DFT results

formula & space group & case & functional & remark & result & measured \\
\hline
hexagonal MoSeTe & P$\bar{6}$m2 & As dopant on a Se site, sublattice concentration 1/8 & SevenNet-0+D3(BJ) (machine-learned potential) & - & substitution energy 0.81 eV & - \\
hexagonal N$_2$TaW & P$\bar{6}$ & - & DFT-PBEsol & - & average volume per atom 11.1 A^3/atom & - \\
baddeleyite-type HfO$_2$(010) surface & - & t$_{film}$ = 7.7 Å & LAK & doubtful: it includes the strain energy of another functional's geometry & γ$_{surf}$ 2.93 J/m² & - \\
rhombohedral S$_3$Sb$_2$ & R$\bar{3}$m & ultrathin sheet, layer number N = 1 & rev-vdW-DF2 & - & m$_e$* 0.16 m_e & - \\
W4Mo & C2/m & (100) surface, 19.3 Å film & DFT (LDA) & - & average DOS within approximately ±0.2 eV of the Fermi level 0.636 states/eV per atom & - \\
ferroelectric LiO$_3$Ta(11$\bar{2}$0) surface & - & t$_{film}$ = 5.1 Å & PBE0@PBE & - & calculated minimum vertical band gap 6.436 eV & bulk LiO3Ta (R3c): smallest direct gap = 4.9 eV (298 K) \\
Ti2SiGe & Pmn21 & - & DFT (r2SCAN) & - & lattice constant a 3.677 Å; unit-cell edge length b 6.611 Å; length of lattice vector c 5.054 Å; density ρ 5.311 g/cm3; average distance from each atom to its closest neighbor 2.518 Å; separation of the closest pair of atoms 2.473 Å & - \\
ZnV2O6 & C2 & neutral H interstitial, 36-atom cell, from the pure elements & DFT (r2SCAN) & doubtful: it includes the strain energy of another functional's geometry & formation energy -0.44 eV & - \\
half-Heusler PtSbSc & - & Ni dopant on a Pt site, sublattice concentration 1/8 & DFT (r2SCAN) & - & lattice constant a 6.326 Å; average of the 8 shortest interatomic distances from the doping site 2.683 Å; volumetric strain based on volume per atom -1.404 % & - \\
orthorhombic Ge$_6$NbTa$_2$ & C222 & - & DFT-PBEsol & - & average DOS within approximately ±0.4 eV of the Fermi level 0.342 states/eV per atom & - \\
rhombohedral BiLi$_2$NbO$_6$ & R3 & neutral Li vacancy (3-fold site), 40-atom host supercell & DFT (r2SCAN) & doubtful: the result may have an error that comes from the set-up or the analysis & calculated widest DOS gap near the Fermi level E$_F$ 1.541 eV & - \\
theta-Al$_2$O$_3$(001) surface & C2/m & t$_{film}$ = 16.5 Å & DFT-PBE & - & E$_{vac}$ − E$_{VBM}$ 6.55 eV & - \\
tetragonal AgLiO & P$\bar{4}$2m & neutral Li-on-Ag antisite, 24-atom supercell, referenced to the pure elements & DFT-PBEsol & doubtful: it includes the strain energy of another functional's geometry & formation energy -2.21 eV & - \\
monoclinic AlN$_3$Sc$_2$(001) surface & C2/m & t$_{film}$ = 11.8 Å & DFT-PBE & - & calculated energy gap 0.82 eV & - \\
B20 CoSi & - & Sn dopant on a Si site, sublattice concentration 1/16 & LAK & doubtful: it includes the strain energy of another functional's geometry & substitution energy 2.76 eV & - \\
KHg2 & Imma & - & DFT-PBE & - & lattice constant a 5.371 Å; unit-cell edge length b 8.168 Å; length of lattice vector c 9.422 Å; density ρ 7.075 g/cm3; average distance from each atom to its closest neighbor 3.319 Å; separation of the closest pair of atoms 3.140 Å & a = 5.16, b = 8.1, c = 8.77 Å (diffraction, on the paper's own axes), density = 7.95 g/cm³ (α, KHg2 type, orthorhombic) \\
NbWS2Se2 & P-6m2 & neutral S-on-Se antisite, 24-atom cell & PBE+D3(BJ) & - & mean outward displacement of first-shell atoms from the defect site -0.022 Å; largest displacement of a host atom 0.022 Å & - \\
trigonal GeSSe & P3m1 & - & PBE+D3(BJ) & - & lattice constant a 3.498 Å; length of lattice vector c 11.69 Å & - \\
monoclinic Ge$_2$Pd$_3$Pt$_3$Si & Pm & - & DFT-PBEsol & - & average volume per atom 14.8 A^3/atom & - \\
ZnSiSb2 & R3m & - & PET-OMat-S (machine-learned potential) & - & average volume per atom 28.7 A^3/atom & - \\
YInSc8Ga2N12 & C2/m & - & PET-MAD-S 1.6 (machine-learned potential) & - & max. Γ phonon freq. (computed cell) 699.9 1/cm & - \\
rutile O$_2$V(100) surface & - & t$_{film}$ = 6.8 Å & DFT-PBE & doubtful: it includes the strain energy of another functional's geometry & γ$_{surf}$ 0.67 J/m² & - \\
trigonal HfN$_3$TiZr & P3m1 & vanadium dopant on a Hf site, sublattice concentration 1/4 & DFT (r2SCAN) & - & average DOS within approximately ±0.4 eV of the Fermi level 0.336 states/eV per atom; DOS spin polarization near E$_F$ 3.62 %; total spin magnetic moment of the cell 1.686 Bohr magnetons; maximum local spin moment 1.662 Bohr magnetons & - \\
fcc Pd(111) surface & - & t$_{film}$ = 9.1 Å & DFT-PBE & - & electron work function 5.30 eV & work function = 5.67 eV ((111) face, from a review of measurements) \\